First-principles data

| compound | symmetry | case | method | result | measured |
|---|---|---|---|---|---|
| MgIr2Si | Fm-3m | (110) surface, 4.2 Å film | r²SCAN | work function Φ 4.43 eV | - |
| fluorite-type cobalt disilicide (111) surface | - | film 9.2 angstroms in thickness | LDA | work function Φ 5.30 eV | CoSi2 (Fm-3m): work function 4.4 eV (approximate mid-value of reported values) |
| C54 TiGe2 | Fddd | (001) surface, 6.6 Å film | PBE | electronic DOS in a window of about ±0.2 eV centered on the Fermi energy 1.081 states/eV per atom | - |
| YScGaN₃ | P3m1, no. 156 | neutral N-site vacancy (next to 3 Ga and 3 Y), -3% biaxial strain in the (0001) plane, 24-atom supercell | PBE | average outward displacement of the defect's nearest neighbors 0.037 Å; greatest distance moved by any host atom 0.060 Å | - |
| LiCu3 | I4/mmm | (100) surface, 3.6 Å film | PBE | work function Φ 3.62 eV | - |
| W3GeSi5 | Fmm2 | In substituting for Si (next to 1 Ge, 4 Si and 5 W), 20% In | r²SCAN | a 4.649 Å; b 13.94 Å; c lattice constant 8.174 Å; average bond length at the dopant site (10 nearest neighbors) 2.729 Å; volume change per atom 7.546 % | - |
| TiCoBi | F-43m | - | PBEsol | E_form -0.36 eV atom⁻¹ | - |
| CsCNS (100) surface | Pnma, no. 62 | film 4.0 angstroms in thickness | rev-vdW-DF2 | E_vac − E_VBM 5.67 eV | - |
| Pb3GeSi3C5 | P3m1 | neutral Si vacancy (site 3 of 3), 36-atom cell | LDA | theoretical energy separation between the highest filled and lowest empty states 0.000 eV | - |
| In6Ga6TeS2Se9 | P31m | - | PBE+D3(BJ) | E_form -0.49 eV atom⁻¹ | - |
| chromium(III) vanadate | I4₁md, no. 109 | - | PBE | largest local spin magnetic moment μ_spin 2.452 Bohr magnetons | CrVO4 (Cmcm): ordered moment 2.1 μB (powder, for Cr, 4.2 K, low-resolution neutron diffraction) |
| LaAgAl₃ (100) surface | I4mm, no. 107 | film 6.6 angstroms in thickness | r2SCAN+SOC | work function Φ 3.74 eV | - |